Computed values

InAg3Au (R3m) was studied in DFT (LDA), where its electronic density of states near the Fermi level (within about 0.2 eV) equals 0.274 states/eV per atom. SnSSe (R3m) was studied in PBE+D3(BJ), where its formation enthalpy equals -0.2 eV atom⁻¹. Within EAM (force field), Mo2Ti (Fmmm) (+1% biaxial strain in the (010) plane) is found to have a strain energy per atom of 3.612 meV/atom and an average in-plane stress (tensile positive) of 3.506 GPa. Within DFT-PBE, Ir2TiZn (Fm-3m) is found to have an a-axis length of 6.127 Å, a density of 14.37 g cm⁻³, a ⟨d_NN⟩ of 2.653 Å, a shortest center-to-vertex distance in the Ti coordination polyhedron of 2.653 Å and a longest Ti bond length in the first coordination shell of 2.653 Å. Within DFT-PBEsol, Zn2Sn3O8 (C2/m) is found to have a volume of 12 Å³ per atom. LiMnC2O6 (R32) was studied in DFT-PBE, where its density equals 2.980 g cm⁻³, its ⟨d_NN⟩ equals 1.469 Å, its a-axis length equals 4.648 Å, its c equals 16.26 Å and its average of the 6 shortest interatomic distances from the Mn site equals 2.074 Å. TaO2F (P4/mmm) (-2.4% uniaxial strain along [001]) was studied in PET-MAD-S 1.6 (machine-learned potential), where its strain energy per atom equals 9.956 meV/atom and its σ (uniaxial, tension positive) equals -9.172 GPa. Within GFN1-xTB (tight binding), NiCo2IrSi8 (C2/m) is found to have an incompressibility of 141 GPa. Within PBE+D3(BJ), PtVSe2Te2 (P2/m) is found to have a formation enthalpy of -0.3 eV atom⁻¹. Within GW (G0W0@PBE), AlIn2P2As (P3m1) (at 2 GPa) is found to have a calculated direct gap E_g,dir of 1.584 eV. Within r2SCAN+rVV10, VW3S4Se4 (P-6m2) is found to have a calculated band-gap energy of 0.0 eV. CrTlS2 (R-3m) was studied in DFT-PBEsol (remark: not the ground state), where its total magnetic moment per atom equals 0.0 μ_B/atom. In experiments on CrTlS2 (phase not stated), the saturation moment per atom is 0.497 μB (powder, 3 K). Within DFT-PBEsol, HgCdSSe (P3m1) is found to have a formation enthalpy of -0.4 eV atom⁻¹. Y2GeSiO7 (Cm) (+0.75% biaxial strain in the (010) plane) was studied in DFT-PBE, where its calculated band-gap energy equals 4.4 eV. Hf2ZrS4Se2 (P3m1) (+1% biaxial strain in the (0001) plane) was studied in PET-MAD-S 1.6+D3(BJ) (machine-learned potential), where its volume equals 24 Å³ per atom. Within DFT-PBEsol, In2GaBAs4 (I-4) (+1% biaxial strain in the (100) plane) is found to have a m_h* (harmonic average over directions) of 0.063 m₀, a strain energy per atom of 1.434 meV/atom and an average in-plane stress (tensile positive) of 1.115 GPa. Within DFT-r2SCAN, Pb3Zr2O7 (I4/mmm) (at 12 GPa) is found to have a volumetric change of -6.771 %. GeSiN2O (Cm) (+1.5% biaxial strain in the (001) plane) was studied in DFT (LDA), where its strain energy per atom equals 5.039 meV/atom and its average in-plane stress (tensile positive) equals 4.426 GPa. PtGe2 (Pnnm) (+4.5% shear strain between [010] and [100]) was studied in DFT-PBE, where its ⟨d_NN⟩ equals 2.523 Å, its shortest center-to-vertex distance in the Ge coordination polyhedron equals 2.505 Å and its longest Ge bond length in the first coordination shell equals 2.588 Å. Cr3Si-type PtMo3 (-2.4% uniaxial strain along [111], other dimensions held) was studied in WC, where its electronic density of states near the Fermi level (within about 0.2 eV) equals 0.962 states/eV per atom. Within GFN1-xTB (tight binding), lonsdaleite Ge is found to have an incompressibility of 70 GPa. When Ge (diamond, Fd-3m) is measured, the bulk modulus is 75 GPa (single crystal, adiabatic). Within DFT-PBE, oldhamite (CaS) is found to have a volume of 24 Å³ per atom. Experimentally, CaS (Fm-3m) has a volume of 23.03 Å³/atom (diffraction). Within PBE0@PBE, MgSnN2 (R-3m) is found to have a calculated band-gap energy of 3.6 eV. In the lab, MgSnN2 (alloy, Fm-3m) shows a band gap of 2.3 eV. Within DFT-PBE, PbCaW2S6 (P4/mmm) (remark: doubtful) is found to have an electronic density of states near the Fermi level (within about 0.2 eV) of 0.372 states/eV per atom.